Computed values

Compound, Symmetry, System, measured, Method, Remark, Result
Cd2AlNO2, "Cmc2_1, No. 36", -, -, DFT-r2SCAN, doubtful, mean clamped-ion dielectric constant 4.868; isotropically averaged refractive index n(λ → ∞) 2.206
InGa3P2As2, "P3m1, No. 156", -, -, DFT-PBEsol, doubtful, lattice thermal conductivity κ_L along c at 300 K 10.12 W m-1 K-1
Ni6Zn2N, "Fm-3m, No. 225", -, -, r2SCAN-L, -, volume per atom 11 Å³/atom
NaIn2I3, "Immm, No. 71", -, -, DFT-HSE06, -, theoretical lowest direct band-gap energy E_dir 2.496 eV
MgZn3O4, Amm2, -, -, DFT (LDA), -, volume per atom 12 Å³/atom
KNbO3, Amm2, "+2.4% biaxial strain in the (001) plane, other dimensions held", unstrained KNbO3 (Amm2): refractive index = 2.3, HSE06+BSE, -, binding energy E_b of the lowest-energy direct exciton 0.574 eV; lowest dipole-allowed exciton energy 3.786 eV; index of refraction at 589 nm (excitons included) 2.338
CoHgC4N4Se3S, "P1, No. 1", -, -, DFT-HSE06, -, theoretical band gap 3.2 eV
LuHOSe, "P2_1/m, No. 11", -, -, TASK, -, theoretical band gap 3.6 eV
ZrAg3, "P6_3/mmc, No. 194", -, -, PET-MAD-S 1.6 (machine-learned potential), without LO-TO splitting, maximum zone-center phonon frequency (no LO-TO splitting) 177 1/cm
SnGeAs2, Cm, -, -, HISS, doubtful: it includes the strain energy of another functional's geometry, mixing energy relative to GeAs and SnAs in the C2/m structure 19.52 meV per atom
GaAl2N3, "Imm2, No. 44", -, -, DFT-PBEsol, -, static dielectric constant ε_0 9
Sc2GeTe, "R-3m, No. 166", -, -, DFT-PBEsol, -, E_form -1.1 eV per atom
2H-MoTe2, "P6_3/mmc, No. 194", -, "MoTe2 (P21/m): formation enthalpy = -84 kJ/mol (powder, 298.15 K, quoted from O'Hare and Hope)", DFT-HSE06, doubtful: it includes the strain energy of another functional's geometry, E_form -0.3 eV per atom
Pb3SnS4, "R-3m, No. 166", at 4 GPa, -, DFT-r2SCAN, -, cell length a 4.111 Å; unit-cell edge length c 40.31 Å; ρ 7.335 g/cm^3; ⟨d_NN⟩ 2.898 Å; smallest first-neighbour distance of lead 2.921 Å; largest Pb–ligand distance in the first coordination shell 2.929 Å
Sn3SiS4Te4, "P1, No. 1", -, -, rVV10, -, E_form -0.3 eV per atom
Ti10PbSi, "C2/m, No. 12", -, -, DFT-HSE06, -, E_form -0.1 eV per atom
Mg2Y, I4/mmm, -, -, DFT (LDA), without LO-TO splitting, maximum zone-center phonon frequency (no LO-TO splitting) 232 1/cm
BaCaSnBi, Pmmm, -, -, PET-OMat-S (machine-learned potential), -, highest phonon frequency at q = 0 for the cell used in the calculation 152.8 1/cm
CuHg2GaTe4, "I-42m, No. 121", -, -, DFT-PBEsol, -, "elastic stiffness constant C44 26.26 GPa; polycrystalline Poisson's ratio ν (Hill average) 0.328; speed of sound (longitudinal, polycrystalline) 3.206 km/s; speed of sound (shear waves, polycrystal) 1.620 km/s; θ_D^el 173.2 K"
Cs5K3S2Se2, "Cm, No. 8", -1.2% strain applied along the [100] axis, -, DFT-r2SCAN, -, static dielectric constant ε_0 7
Ca4Ru, "Pm-3m, No. 221", -, -, DFT (LDA), -, lowest optical phonon frequency at Γ (imaginary shown as negative) 43.06 1/cm
tetragonal SrTiO3, "I4/mcm, No. 140", +2% strain applied along the [100] axis, "unstrained SrTiO3 (perovskite, I4/mcm): band gap = 3.26 eV (single crystal, 3 K, optical absorption)", DFT-HSE06, -, theoretical lowest direct band-gap energy E_dir 3.251 eV
PtNi2Al, "I-4m2, No. 119", -, -, r2SCAN+rVV10, -, theoretical band gap 0.0 eV
Lu4Ir2AgAuC2, I4/mmm, +1.12% shear strain between [100] and [001], -, DFT-PBEsol, without LO-TO splitting, maximum zone-center phonon frequency (no LO-TO splitting) 1006 1/cm